When a Nb-for-Ta substitution (Nb_Ta) in tetragonal TaSiC2 [P-4m2, #115] (1 in 8) is calculated with r²SCAN, the unit-cell edge length a is 3.231 Å, the cell length c is 9.368 Å, the average distance from the impurity site to the 4 nearest atoms is 2.084 Å and the relative variation of the volume per atom is 0.055 %.
We ran r²SCAN on monoclinic TlFeS2 [C2/m, #12] (remark: not the ground state; doubtful) and found that its unit-cell edge length a is 11.61 Å, its b is 5.059 Å and its cell length c is 6.781 Å. As measured, it has a = 11.636, b = 5.304, c = 6.799 Å (X-ray diffraction, on the paper's own axes).